- IrNbSi(001) surface (Pnma, No. 62), 7.3 Å thin film: PBEsol work function φ 4.52 eV
- InPtLa(10$\bar{1}$0) surface (P$\bar{6}$2m, No. 189), 19.8 Å thin film: r²SCAN D(E) averaged from about 0.2 eV below to about 0.2 eV above E$_F$ 0.738 states/eV per atom
- PdCo$_3$(100) surface (Imm2, No. 44), 7.7 Å thin film: LDA D(E) averaged from about 0.2 eV below to about 0.2 eV above E$_F$ 1.221 states/eV per atom, spin polarisation near the Fermi level -80.63 %, max. atomic spin moment m$_s$ 1.990 μ_B
- Sn$_2$KAsBr$_2$ (P$\bar{6}$m2, No. 187): HSE06 (remark: doubtful: the step to a band edge, which was taken from another method's bands, may not hold here) theoretical energy separation between the highest filled and lowest empty states 0.000 eV
- Zn$_2$CdSe$_3$ (P3m1, No. 156): Stillinger-Weber (force field) mean atomic volume 24.3 Å³/atom
- ordered W$_{0.25}$Mo$_{0.75}$S$_2$ (Pmm2, No. 25), N$_\text{S}$ center (site 1 of 4), 1 out of 16: MACE-MPA-0+D3(BJ) (machine-learned potential) energy of substitution 2.41 eV
- MgZn3O4 (Cm), (010) surface, 4.9 Å film: PBE+D3(BJ) (remark: doubtful: it includes the strain energy of another functional's geometry) γ$_{surf}$ 1.40 J/m^2
- FeSc2S4 (Fd-3m): PBE density 3.150 g/cc, avg. NN distance r$_{NN}$ 2.410 Å, unit cell dimension a 10.49 Å, mean nearest-neighbour (NN) distance of scandium for a coordination number of 6 2.585 Å [experiment: a = 10.511 Å (normal cubic spinel, powder X-ray diffraction)]
- wurtzite MgO (P63mc): r²SCAN formation energy per atom -2.92 eV per atom [experiment: MgO (Fm-3m): formation enthalpy -612 kJ/mol (298 K)]
- MgZnSe2 (P63mc), (10-10) surface, 10.8 Å film: PBE+D3(BJ) ionization energy 5.81 eV
- In3AsSb2 (P-3m1), neutral In interstitial, 24-atom cell, from the pure elements: PET-OMAD-S (machine-learned potential) defect formation enthalpy ΔH$_f$ 0.75 eV
- ordered Zr$_{0.5}$Ti$_{0.5}$GeSi(100) surface (C2, No. 5), 8.7 Å thin film: PBEsol work function φ 4.07 eV
- SrHBr(100) surface (P4/nmm, No. 129), 6.3 Å thin film: PET-OMAD-S (machine-learned potential) γ$_{surf}$ 0.53 J/m^2
- PbSe, thin (001)-oriented layer, thickness ≈ 9 Å, Sn substituted for the outermost Pb: PBEsol ionization energy 4.33 eV
- Pb$_3$Se$_2$Te (Immm, No. 71), neutral v$_\text{Te}$ center, 30-atom supercell, referenced to the pure elements: WC (remark: doubtful: it includes the strain energy of another functional's geometry) defect formation enthalpy ΔH$_f$ 1.88 eV
- GaIn$_5$SbAs$_5$ (Cm, No. 8): r²SCAN density 5.527 g/cc, avg. NN distance r$_{NN}$ 2.601 Å, unit cell dimension a 18.81 Å, lattice constant b 4.320 Å, unit cell dimension c 8.665 Å, angle β between the conventional lattice vectors a and c 103.3 deg
- α-Si$_3$N$_4$ (P31c, No. 159), S$_\text{N}$ center (site 4 of 4), 1 out of 16: r²SCAN (remark: doubtful: it includes the strain energy of another functional's geometry) energy of substitution 5.34 eV
- rock-salt TiN(001) surface (Fm$\bar{3}$m, No. 225), 8.5 Å thin film: PBEsol (remark: doubtful: it includes the strain energy of another functional's geometry) γ$_{surf}$ 1.58 J/m^2
- La2CuAl7 (P4mm), Ba substituting for La (next to 16 Al), 25% Ba: LDA D(E) averaged from about 0.4 eV below to about 0.4 eV above E$_F$ 0.343 states/eV per atom
- Li(110) surface (Im$\bar{3}$m, No. 229), 4.9 Å thin film: PBEsol γ$_{surf}$ 0.52 J/m^2
- HfTa2NbC4 (Cmmm), neutral Ta-on-Nb antisite, 32-atom cell, from the pure elements: revPBE (remark: doubtful: it includes the strain energy of another functional's geometry) defect formation enthalpy ΔH$_f$ -0.16 eV
- Be3Mn (Pm-3m): PBEsol theoretical E$_g$ 0.00 eV
- Ni$_2$B (I4/mcm, No. 140), neutral H$_\text{i}$ center, 24-atom cell, B-rich growth conditions: PW91 (remark: doubtful: it includes the strain energy of another functional's geometry) defect formation enthalpy ΔH$_f$ 0.32 eV
- Cr$_2$MgO$_4$ (I4$_1$/amd, No. 141), Bi$_\text{Mg}$ center, 1 out of 4: r²SCAN unit cell dimension a 6.027 Å, unit cell dimension c 8.443 Å, average distance from the impurity site to the 4 nearest atoms 2.182 Å, change in average atomic volume 5.776 %